Simulation summary

Ag10Te4SeS (C2) / GGA-PBEsol / volume: 24.2 Å³ per atom
orthorhombic cesium nickel oxide CsNiO2 (Cmcm, No. 63), moments aligned ferromagnetically / GGA-PBEsol / volume: 21.3 Å³ per atom
rhombohedral copper silicide Cu6Si (R-3m, No. 166) / LDA / volume: 11.1 Å³ per atom
tetragonal indium gallium phosphide In3GaP4 (I-42m, No. 121) / BEEF-vdW / volume: 25.2 Å³ per atom
orthorhombic FePt intermetallic (Amm2, No. 38) / r²SCAN / volume: 14.0 Å³ per atom [experiment: FePt (P4/mmm): volume = 13.70 Å³/atom (diffraction)]
monoclinic indium gallium arsenide In2GaAs3 (C2/m, No. 12), -1% isotropic strain within the (001) plane / r²SCAN / volume: 22.4 Å³ per atom
monoclinic MnGe7SeTe7 (Cm, No. 8) / GGA-PBEsol / volume: 25.0 Å³ per atom
tetragonal Hf3Sc3Ru4Ir2 intermetallic (P4/mmm, No. 123) / SevenNet-l3i5 (machine-learned potential) / volume: 16.9 Å³ per atom